Simulation summary

* KCuIn2Se4 (I-42m, tetragonal): DFT-r2SCAN average volume per atom 29.5 Å3/atom
* AgVO3 (R-3, rhombohedral): DFT-PBEsol average volume per atom 11.6 Å3/atom; vs experiment: AgVO3 (C2/c): volume 14.08 Å³/atom (diffraction)
* PbSi4C5 (Cm, monoclinic): DFT-PBEsol average volume per atom 11.6 Å3/atom
* Sr2CoGe2O7 (P-421m): PBE+U average volume per atom 15.4 Å3/atom; vs experiment: volume 14.81 Å³/atom (diffraction)
* NbW4Co5 (P4/mmm, tetragonal): DFT-HSE06 average volume per atom 13.1 Å3/atom
* ZnIn2Se4 (R3m, rhombohedral): vdW-DF2 average volume per atom 30.1 Å3/atom; vs experiment: ZnIn2Se4 (I-4): volume 26.60 Å³/atom (diffraction)
* WRe2S2Se4 (P3m1, trigonal): r2SCAN+D3(BJ) average volume per atom 19.7 Å3/atom
* MgCu7S5Se3 (P3m1, trigonal), biaxially strained by +0.5% in the (0001) plane: DFT-r2SCAN average volume per atom 19.0 Å3/atom